Simulation summary

rev-vdW-DF2 gives TaSnSe4 [P-3m1] a cell volume per atom of 24.1 Å³/atom.
DFT-LDA gives Hf2ReCo3 [P63/mmc] a cell volume per atom of 13.5 Å³/atom.
Experimentally, SrMoO4 (I41/a) at ambient pressure has a volume of 14.64 Å³/atom (298 K, diffraction). MACE-MPA-0 (machine-learned potential) predicts that scheelite-type SrMoO4 [I41/a] (at 16 GPa) has a cell volume per atom of 13.0 Å³/atom.
Experimentally, Ba3SnO (Pm-3m) has a volume of 32.34 Å³/atom (diffraction). WC predicts that cubic antiperovskite Ba3SnO has a cell volume per atom of 31.6 Å³/atom.
GGA-PBEsol gives ordered CdSn0.5Ge0.5PSb [C2] a cell volume per atom of 27.8 Å³/atom.
rev-vdW-DF2 gives SnPb4Se4Te [R3m] a cell volume per atom of 29.9 Å³/atom.
r²SCAN predicts that ScPdCu3Ni [R3m] has a cell volume per atom of 13.2 Å³/atom.
r²SCAN predicts that LiFeHfZrO6 [R3] has a cell volume per atom of 11.4 Å³/atom.
HSE gives MgCdZnS3 [P63mc] a cell volume per atom of 22.7 Å³/atom.
GGA-PBEsol predicts that TaMnIr2 [Pmmm] (-0.75% biaxial strain in the (001) plane) (remark: not the ground state) has a cell volume per atom of 14.1 Å³/atom.
When GaSe (P63/mmc) is measured, the volume is 24.24 Å³/atom (diffraction). GGA-PBEsol predicts that GaSe [I4/mmm] has a cell volume per atom of 19.9 Å³/atom.
r²SCAN predicts that CuMn2InS4 [I-42m] has a cell volume per atom of 21.2 Å³/atom.
DFT-LDA gives AuSnBi [I4mm] a cell volume per atom of 23.9 Å³/atom.
r2SCAN+rVV10 predicts that HgMnBr6 [C2/m] has a cell volume per atom of 28.2 Å³/atom.
GGA-PBEsol gives K3CeAs2S8 [P21/c] a cell volume per atom of 27.4 Å³/atom.
rVV10 predicts that ZrTiVSe6 [Cm] has a cell volume per atom of 23.8 Å³/atom.
GGA-PBEsol predicts that KNaPH [P3m1] has a cell volume per atom of 22.2 Å³/atom.
When unstrained HfN (Fm-3m) is measured, the volume is 11.53 Å³/atom (diffraction). HSE gives HfN [P63/mmc] (-1.5% uniaxial strain along [0001]) a cell volume per atom of 11.5 Å³/atom.
WC gives CaFeNiSi2 [I-4m2] (-3% biaxial strain in the (001) plane) a cell volume per atom of 14.3 Å³/atom.
CHGNet 0.3.0 (machine-learned potential) predicts that Hf3Fe [Cmcm] (remark: doubtful: it relaxed to a cell whose proportions differ from the given one's by over 8%) has a cell volume per atom of 19.1 Å³/atom.
r2SCAN+D3(BJ) predicts that InSbO2 [R-3m] has a cell volume per atom of 15.9 Å³/atom.
PET-OMat-S (machine-learned potential) gives W2Ir3Co3 [P-6m2] (-1.5% biaxial strain in the (11-20) plane) a cell volume per atom of 13.1 Å³/atom.
Experimentally, Po (Pm-3m) has a volume of 37.43 Å³/atom (283 K, diffraction). DFT-LDA predicts that polonium [P3221] (remark: doubtful: it relaxed to a cell whose proportions differ from the given one's by over 8%) has a cell volume per atom of 35.9 Å³/atom.
Experiment gives unstrained MnB (Pnma) a volume of 8.59 Å³/atom (300 K, diffraction). GGA-PBEsol predicts that FeB-type manganese monoboride [Pnma] (-0.75% uniaxial strain along [010]) has a cell volume per atom of 8.1 Å³/atom.
GGA-PBEsol gives ordered Mg0.5Hg0.5S [C2/c] a cell volume per atom of 21.2 Å³/atom.
HSE06+D3 predicts that ordered Ga0.5Al0.5Se [P-6m2] (-3% biaxial strain in the (0001) plane) has a cell volume per atom of 24.1 Å³/atom.
Measurements on C32H16O6 (P21/c) at ambient pressure find a volume of 10.56 Å³/atom (diffraction). PET-OMAD-S+D3(BJ) (machine-learned potential) gives C32H16O6 [P21/c] (at 1 GPa) a cell volume per atom of 9.2 Å³/atom.
DFT-LDA predicts that LaInGa [P63/mmc] has a cell volume per atom of 24.1 Å³/atom.
HSE predicts that Ca2RuCoSn4 [Amm2] (+1.5% biaxial strain in the (001) plane) has a cell volume per atom of 21.9 Å³/atom.
HSE predicts that La4PTe3 [Cmmm] has a cell volume per atom of 32.2 Å³/atom.
r²SCAN predicts that ordered Cu2ZnSi0.5Ge0.5Se3Te [Pm] has a cell volume per atom of 22.8 Å³/atom.
Measurements on unstrained SnO (P4/nmm) find a volume of 17.48 Å³/atom (diffraction). rev-vdW-DF2 gives tin(II) oxide [I4/m] (-2.4% biaxial strain in the (100) plane) a cell volume per atom of 21.2 Å³/atom.